DFT results

KY₂FeO₆ (space group R-3) / HSE / net moment 0.3 μB per atom
FeAl (space group Imma), at 2 GPa / TPSS / net moment 0.9 μB per atom
MnPdCuGe₂ (space group I-4m2) / r²SCAN / net moment 0.8 μB per atom
Fe₅Ni (space group P4/mmm), +1.5% axial strain in the [001] direction / HISS (remark: not the ground state; doubtful: the cells may be in different spin or electronic states, so their differences needn't come from the stated change) / net moment 2.7 μB per atom
Ba2SrNiO4 (space group C2/c) / GGA-PBEsol / net moment 0.2 μB per atom
CuFeSb (space group P4/nmm) / HISS / net moment 0.9 μB per atom [experimental value: saturation moment per atom 0.5667 μB (polycrystal, 2 K, SQUID magnetometry)]
LiLa2FeO6 (space group R-3) / r2SCAN+rVV10 (remark: not the ground state) / net moment 0.3 μB per atom
tetragonal rutile VO₂ / rev-vdW-DF2 / net moment 0.3 μB per atom
L12 CrPd3 (space group Pm-3m), +6.75% shear strain between [110] and [001] / r2SCAN+rVV10 (remark: not the ground state) / net moment 0.8 μB per atom
MnZn₃N (space group P4/mmm) / r²SCAN / net moment 0.7 μB per atom
Cr2FeAl (space group Pmmm), +1.2% biaxial strain in the (001) plane / r²SCAN / net moment 0.4 μB per atom
PrIrPt (space group Imma), -1% uniaxial strain along [100] / MVS / net moment 0.8 μB per atom
IrCo₄ (space group R-3m) / HSE / net moment 1.8 μB per atom
W₂VS₅Te (space group Cm) / LDA / net moment 0.0 μB per atom
ScV₃O₄Cl₄ (space group Fmm2) / rVV10 / net moment 0.5 μB per atom
D03 Fe₃Ge, (110) biaxial strain, ε = +2% / GGA-PBEsol / net moment 1.3 μB per atom [experimental value: unstrained Fe3Ge (Fm-3m): saturation moment per atom 1.323 μB (saturation magnetisation)]
CuMn₂As₂O₈ (space group P-1), in the unit cell of CuZn₂As₂O₈ / TPSSh / net moment 0.8 μB per atom
Fe4RuIrAl6 (space group I4/mmm) / GGA-PBEsol / net moment 0.2 μB per atom
TiCuAg (space group I4mm) / r2SCAN+SOC / net moment 0.2 μB per atom
MnAu4 (space group I4/m), on the lattice of TiAu4 / r²SCAN / net moment 0.9 μB per atom [experimental value: unstrained MnAu4 (Ni4Mo type, I4/m): saturation moment per atom 0.83 μB (extrapolated to 0 K)]
L10 FePt / r2SCAN+SOC / net moment 1.8 μB per atom [experimental value: net moment 1.7 μB/atom]
Fe₂Pt₂Al (space group C2/m) / LDA+SOC / net moment 1.0 μB per atom
L10 NiPd / r²SCAN / net moment 0.6 μB per atom
Al2CrN3 (space group C2/m) / r²SCAN / net moment 0.0 μB per atom